NdRh2Sn4 (Pnma): theory against experiment

Volume
- calculated, DFT (r2SCAN): 21.43 Å³/atom
- measured: 21.56 Å³/atom (diffraction)